Benchmark for Li3Sb (Fm-3m)

### Lattice thermal conductivity at 300 K
| source | value | notes |
|---|---|---|
| PBEsol | 3.058 W/(m K) | calculated |
| lab | 2 W/(m K) | thermal conductivity, polycrystal, 98% dense, 300 K, less the electrons' part, laser flash with Dulong-Petit heat capacity |

### Volume
| source | value | notes |
|---|---|---|
| LDA | 16.41 Å³/atom | calculated |
| PET-OMat-S+D3(BJ) (machine-learned potential) | 16.04 Å³/atom | calculated |
| CHGNet 0.3.0 (machine-learned potential) | 17.68 Å³/atom | calculated |
| TM | 16.73 Å³/atom | calculated |
| rMS-RPBEl | 17.92 Å³/atom | calculated |
| r²SCAN+rVV10 | 17.35 Å³/atom | calculated |
| PBEsol | 17.09 Å³/atom | calculated |
| HSEsol | 17 Å³/atom | calculated |
| PBE | 17.61 Å³/atom | calculated |
| PBEsol+D3(BJ) | 15.95 Å³/atom | calculated |
| PET-MAD-S 1.6 (machine-learned potential) | 17.46 Å³/atom | calculated |
| r²SCAN | 17.46 Å³/atom | calculated |
| HSE06 | 17.28 Å³/atom | calculated |
| PET-OMat-S (machine-learned potential) | 17.57 Å³/atom | calculated |
| lab | 17.75 Å³/atom | diffraction |
| lab | 17.64 Å³/atom | diffraction |